Simulation summary

Compound	Space group	Case	Method	Remark	Result	expt.
tetragonal ordered Sn0.5Ge0.5O2	No. 82	-	optB88-vdW	-	theoretical smallest direct gap 3.226 eV	-
rhombohedral LiAlS2	No. 160	-	HSE	-	theoretical smallest direct gap 3.874 eV; median optical transition energy E_med 8.091 eV	-
orthorhombic ordered Fe2Si1.5Ge1.5	No. 21	-	r²SCAN	-	theoretical smallest direct gap 0.277 eV	-
orthorhombic CsGaTe2	No. 40	-	HSE	-	theoretical smallest direct gap 2.337 eV; direction-averaged hole mass m_h (harmonic mean) 0.826 m_e	-
triclinic C3Se8	No. 2	under 0.5 GPa pressure	rev-vdW-DF2	-	theoretical smallest direct gap 0.985 eV	-
monoclinic AgAuB2O4	No. 5	-	LDA	-	theoretical smallest direct gap 1.938 eV	-
CsLaTe2	P63/mmc	on the lattice of CsEuTe2	HSE	-	theoretical smallest direct gap 2.564 eV	-
monoclinic C6H14O5	No. 5	under 3 GPa pressure	DSH	-	theoretical smallest direct gap 10.38 eV	-
triclinic C16H22Br6F2N2Sn	No. 2	-	HSE06+D3(BJ)	-	theoretical smallest direct gap 3.317 eV	optical gap 2.58 eV
Ruddlesden-Popper Ba2SnO4	-	under 3 GPa pressure	B3LYP	-	theoretical smallest direct gap 5.323 eV; median optical transition energy E_med 10.82 eV	-
monoclinic C6N6O3	No. 4	under 4 GPa pressure	r2SCAN+D3(BJ)	-	theoretical smallest direct gap 2.970 eV	-
trigonal Zn3SiS2F6	No. 164	-	DD-r2SCANH	-	theoretical smallest direct gap 6.188 eV	-
triclinic C4H9NO2Se	No. 2	ε_[010] = +0.5%, uniaxial	r2SCAN+D3(BJ)+SOC	-	theoretical smallest direct gap 4.380 eV	-
triclinic CdAuF5	No. 2	-	HSE	-	theoretical smallest direct gap 4.552 eV; G_H 11.59 GPa; VRH-averaged elastic modulus E 29.15 GPa; isotropic Poisson ratio (VRH) 0.257; longitudinal acoustic velocity (polycrystalline average) 2.546 km s⁻¹; polycrystalline transverse sound velocity 1.456 km s⁻¹	-
trigonal MgCd5S3Te3	No. 156	at the lattice parameters of MgZn5S3Te3	GGA-PBEsol	doubtful: the gap is so narrow that the bands may be crossed or inverted	theoretical smallest direct gap 0.085 eV	-
rhombohedral Pb7STe6	No. 166	-	LDA	-	theoretical smallest direct gap 0.667 eV	-
orthorhombic RbTlLi2Cd2Te4	No. 21	-	HSE	-	theoretical smallest direct gap 2.299 eV	-
trigonal Te	No. 152	ε_[0001] = +1.2%, uniaxial	BLYP	-	theoretical smallest direct gap 0.420 eV	Te (P3121): band gap 0.34 eV (at 10 K, by optical absorption, on a single crystal)
orthorhombic K2Cu2TiSe4	No. 21	-	LDA	-	theoretical smallest direct gap 1.390 eV	-
C17Fe5NiO16	P-1	-	rVV10	-	theoretical smallest direct gap 1.563 eV	-
triclinic Si2H7N3O2	No. 2	-	mBJ	-	theoretical smallest direct gap 4.792 eV	-
trigonal PbGe2Se2Te	No. 156	-	r2SCAN0	-	theoretical smallest direct gap 1.718 eV	-
LiAg2TaSe4	I-4	-1.5% uniaxial strain along [100]	SCAN0	-	theoretical smallest direct gap 3.406 eV	-
orthorhombic SrZrO3	No. 62	-	HSE	-	theoretical smallest direct gap 5.367 eV	-